Within rigid-ion Morse (force field), ordered Zr₀.₅Ti₀.₅O₂ (space group I4̄m2) (+1% equibiaxial strain in (001)) is found to have a volume per atom of 13 Å3/atom. Within DFT (PBE), GeSc2Se2Te2 (space group I-4m2) is found to have a formation energy per atom of -1.0 eV atom⁻¹. Within DFT (PBE), In₃Ga₃WO₁₂ (space group R3) is found to have an a of 9.464 Å, a unit cell dimension c of 8.648 Å, a calculated density of 6.903 g cm⁻³ and a mean nearest-neighbour (NN) spacing of 1.966 Å. WZ InP was studied in WC, where its hole effective mass mh* harmonically averaged over directions equals 0.095 m0. In experiments on InP (P63mc), the hole mass is 0.81 m_e (nanostructure, along c, magneto-photoluminescence up to 29 T). Within DFT (PBE), CuPt-ordered InAlP2 (space group R3m) is found to have a volume per atom of 24 Å3/atom. TaWS₂Se₂ (space group P3m1) was studied in PBE+D3(BJ), where its a equals 3.290 Å, its unit cell dimension c equals 12.35 Å, its calculated density equals 8.417 g cm⁻³, its mean nearest-neighbour (NN) spacing equals 2.480 Å, its minimum first-shell coordination distance d_min of S equals 2.426 Å and its maximum distance from S to its first-shell neighbors equals 2.451 Å. Within MACE-MPA-0 (machine-learned potential), Mn2AuZn (space group P4/mmm) is found to have a C11 of 107.9 GPa, a C12 of 113.9 GPa, a C13 of 100.5 GPa, a C33 of 145.5 GPa, a C44 of 75.98 GPa and a maximum zone-centre vibrational frequency of the computational cell of 208.8 cm^-1. Ni₄SnO₈ (space group R3̄m) was studied in PBE+U, where its volume per atom equals 11 Å3/atom. Within DFT (PBE), CoPdNi₂ (space group Pmm2) (+2.4% equibiaxial strain in (010)) is found to have a density of states within about 0.2 eV of the Fermi energy of 1.426 states/eV per atom, an average electron speed at the Fermi level of 2.042 10⁵ m/s, a spin polarization near EF of -78.13 % and a largest local spin magnetic moment μ_spin of 1.885 μ_B. Within DFT (PBEsol), AlSc₂Ga₃N₆ (space group P3m1) (+1% [0001] uniaxial strain) is found to have an average strain perpendicular to the loading direction of -0.158 %. NaCoF4 (space group Cmmm) (-1.5% biaxial strain in the (001) plane, other dimensions held) was studied in DFT (PBEsol), where its total magnetic moment per atom equals 0.7 Bohr magnetons per atom. AsAlO₃ (space group R3m) was studied in GW (G₀W₀@PBE), where its theoretical minimum direct energy gap equals 6.389 eV. Within CHGNet 0.3.0 (machine-learned potential), MgAgAs-type ScAuSn is found to have a volume per atom of 23 Å3/atom. Measurements on it find a volume of 22.04 Å³/atom (diffraction). ScTaO₄ (space group P4̄m2) was studied in GW (G₀W₀@PBE), where its theoretical band gap equals 4.0 eV. Within WC, an atomically thin sheet of In₂GaSe₃ (uniaxially strained by +1% along a shortest lattice vector) is found to have a theoretical band gap of 1.6 eV. Within DFT (PBEsol), PtPdGeSi (space group Pm) (-3% axial strain along [100] at fixed cross-section) is found to have a density of states within about 0.2 eV of the Fermi energy of 0.245 states/eV per atom, an E_strained − E_unstrained of 11.85 meV per atom and a tension-positive uniaxial stress of -8.374 GPa. WHfTe₄ (space group P3m1) (pressure: 6 GPa) was studied in DFT (r2SCAN), where its density of states within about 0.2 eV of the Fermi energy equals 0.323 states/eV per atom. Within DFT (PBEsol), tetragonal LaVO₄ (space group I4₁/amd) (+3% equibiaxial strain in (100)) (remark: doubtful) is found to have a hole effective mass mh* harmonically averaged over directions of 1.463 m0. Within DFT (PBEsol), 8H-ZnS is found to have an a of 3.787 Å, a unit cell dimension c of 24.77 Å, a calculated density of 4.208 g cm⁻³ and a mean nearest-neighbour (NN) spacing of 2.319 Å. In the lab, ZnS (P63mc) shows a = 3.82, c = 24.96 Å (8H). In the lab, ZnS (phase not stated) shows a density of 4.09 g/cm³ (300 K). Mo4S5Se3 (space group P3m1) (-2.4% biaxial strain in the (0001) plane) was studied in PBE+D3(BJ), where its hole effective mass mh* harmonically averaged over directions equals 1.278 m0, its E_strained − E_unstrained equals 18.23 meV per atom and its ⟨σ∥⟩ (tension positive) equals -6.772 GPa. β-tridymite SiO₂ (space group P6₃/mmc) (+0.8% [0001] uniaxial strain) was studied in RPBE (remark: without LO-TO splitting), where its ω_max(Γ) equals 1191 cm^-1. As measured, unstrained SiO2 (P42/mnm) has a highest zone-centre phonon of 966.2 cm⁻¹ (Raman). Within DFT (r2SCAN), ordered Sn₀.₂₅Si₀.₇₅O₂ (space group C2/m) (-2% equibiaxial strain in (010)) is found to have an average electron effective mass of 0.41 m0. Within SevenNet-l3i5 (machine-learned potential), Sr₂GeCrO₆ (space group P3̄m1) is found to have a volume per atom of 13 Å3/atom. Within PET-OMat-S (machine-learned potential), ScGaN2 (space group P4/mmm) is found to have a compression modulus of 191 GPa. Within DFT (r2SCAN), fluorite-type SrCl₂ (space group Fm3̄m) is found to have a theoretical band gap of 5.9 eV. When it is measured, the band gap is 7.5 eV. Within DFT (PBEsol), Si₃CO₈ (space group C2) (-1.5% equibiaxial strain in (001)) is found to have a volume per atom of 11 Å3/atom. ordered In₀.₅Ga₀.₅N (space group P3m1) was studied in DFT (LDA), where its hole effective mass mh* harmonically averaged over directions equals 0.150 m0. GeSnSTe (space group P4/mmm) (pressure: 2 GPa) was studied in DFT (r2SCAN), where its a equals 4.098 Å, its unit cell dimension c equals 5.963 Å, its calculated density equals 5.820 g cm⁻³, its mean nearest-neighbour (NN) spacing equals 2.898 Å, its minimum first-shell coordination distance d_min of Te equals 2.898 Å and its maximum distance from Te to its first-shell neighbors equals 2.982 Å. Within DFT (r2SCAN), Mg7ZnO8 (space group P2/m) (+1.5% biaxial strain in the (010) plane) is found to have a theoretical band gap of 4.2 eV. An atomically thin sheet of WS₂ (under an in-plane biaxial strain of -0.75%) was studied in DFT (PBE) (remark: without LO-TO splitting), where its ω_max(Γ) equals 431 cm^-1. thortveitite-type Mg2As2O7 (space group C2/m) (-0.8% uniaxial strain along [100]) was studied in DFT (PBEsol), where its volume per atom equals 12 Å3/atom. In experiments on unstrained Mg2As2O7 (C2/m), the volume is 11.77 Å³/atom (diffraction). Within DFT (PBEsol), VWGe₂Si₂ (space group P4/mmm) is found to have a density of states within about 0.2 eV of the Fermi energy of 0.346 states/eV per atom.